Ca(N3)2·2H2O (P21/c): theory against experiment

Volume
- lab: 10.31 Å³/atom (diffraction)
- calculated, r2SCAN+rVV10: 9.82 Å³/atom